Simulation summary

With r2SCAN+rVV10, we obtain for Sr₂₄RuSi₈O₇ (P-1) a net spin moment of 0.00 μB/atom.
With r²SCAN, we obtain for SiB6 (R-3m) a net spin moment of 0.08 μB/atom.
Calculations on Sr₃SiO₅ (strontium oxyorthosilicate) (P4/ncc) with r²SCAN yield a modulus of elasticity in shear of 51 GPa and an E of 121 GPa.
Calculations on CsAgHg₂Si₂Te₆ (P-1) with PBEsol yield a modulus of elasticity in shear of 6 GPa and an E of 15 GPa.
With r²SCAN, we obtain for CsCu₆O₈ (Cmmm) a site magnetic moment (max.) of 0.49 μ_B, a magnetisation μ0M of 0.00 T, an unsigned degree of spin polarisation at EF of 0.00 % and an energy by which FM order is favored over the best competing order of -6 meV per magnetic atom.
With r²SCAN, we obtain for BaGa₄O₇ (C2/c) a bulk modulus B0 of 96 GPa.
Calculations on Sr3Th2Sn2As6 (R-3m) with r2SCAN+rVV10 yield a net spin moment of 0.00 μB/atom.
With r2SCAN+rVV10, we obtain for NiMnF₈ (P-42₁m) a density of 4.07 g cm⁻³, an E_compound − E_competing phases of 23 meV per atom and an E_coh per atom of 3.64 eV/atom.
Calculations on Sb4As2Se3 (C2/m) with r2SCAN+rVV10 yield a volume of 27.7 A^3/atom.
With HSE06 with spin-orbit coupling, we obtain for Sr3Bi2Al2O3 (R32) a HSE06+SOC band gap of 1.44 eV, a valence-band-edge spin splitting calculated with HSE06 of 16 meV, a coefficient of the k-linear term in the valence-band-edge spin splitting calculated with HSE06 of 0.22 eV Å, a proportion of Rashba-type spin texture at the VB edge calculated with HSE06 of 0.00 %, a uniaxial share of the spin texture around the valence band maximum, calculated with HSE06 of 100 % and an overall weight of one spin axis in the VB-edge spin texture with the HSE06 hybrid functional of 100 %.
With r²SCAN, we obtain for Ba₃InN₃ (P6₃/m) a bulk modulus B0 of 52 GPa.
With r2SCAN+U, we obtain for Co₂(TeO₃)F₂ (Pnma) a density of 5.47 g cm⁻³ and an E_compound − E_competing phases of -21 meV per atom.
With HSE06, we obtain for MgZr4O9 (C2/m) a calculated smallest direct band-gap energy Eg,dir of 5.37 eV and a bandgap calculated with spin–orbit coupling (SOC) of 5.31 eV.
Calculations on Ba2Nd2Cd2H (I4/mmm) with r2SCAN+rVV10 yield a crystal elongation from the Wulff construction of 1, a flatness of the Wulff construction of 1.81, a percentage area of the main crystallographic form in the equilibrium habit of 44 %, a mean surface energy of the equilibrium morphology of 0.62 J/m², a formation energy at a particle size of 5 nm of -0.142 eV/atom and a sphericity of the Wulff shape of 0.86.
Calculations on Ag₃AsSe₄ (Pmn2₁) with r²SCAN yield a modulus of elasticity in shear of 11 GPa and an E of 30 GPa.
Calculations on NaCa₃SiS₃ (P-42m) with r²SCAN yield a volume of 23.3 A^3/atom.
Calculations on Zr₂Mo₃C₅ (Cmcm) with r²SCAN yield a site magnetic moment (max.) of 0.61 μ_B, a magnetisation μ0M of 0.00 T, an unsigned degree of spin polarisation at EF of 0.00 % and an energy by which FM order is favored over the best competing order of -18 meV per magnetic atom.
Calculations on CsZn₄As₃ (P4/mmm) with r²SCAN yield a net spin moment of 0.00 μB/atom.
With r²SCAN, we obtain for Si₂SeS₃ (I4₁/acd) a modulus of elasticity in shear of 11 GPa and an E of 27 GPa.
Experimentally, NiSe (phase not stated) has a density of 7.2 g/cm³ (300 K) and a cohesive energy of 728 kJ/mol (heats of formation). With r²SCAN, we obtain for NiSe (nickel monoselenide) (Cmcm) a density of 7.04 g cm⁻³, an E_compound − E_competing phases of 98 meV per atom, an E_coh per atom of 3.84 eV/atom and a Fermi-level density of states of 0.50 per eV per atom.
When AgTa2F12 (P-1) is measured, the volume is 14.84 Å³/atom (diffraction). Calculations on AgTa₂F₁₂ (P-1) with r2SCAN+rVV10 yield a volume of 13.9 A^3/atom.
With HSE06, we obtain for MnTi₇O₁₆ (P2₁/m) a calculated Eg of 3.32 eV.
Calculations on the (0001) surface of Ta2V4O9 (P-3c1) with r²SCAN yield a γ_surf of 1.49 J/m².
With r²SCAN, we obtain for the (01-12) surface plane of SrO (strontium monoxide) (R-3m) a CH₄ adsorption energy ΔE_ads in the molecular state from r2SCAN of -0.22 eV.